Compound; Symmetry; Case; Method; Result; lab value
Li2MgPb; Fm-3m; -; PBEsol; energy of formation -0.29 eV per atom; -
TaAlO₄; I4̄m2; ε_biax = -2% in the (001) plane; r²SCAN; volume 11.2 Å³ per atom; unstrained TaAlO4 (C2/m): volume = 11.73 Å³/atom (diffraction)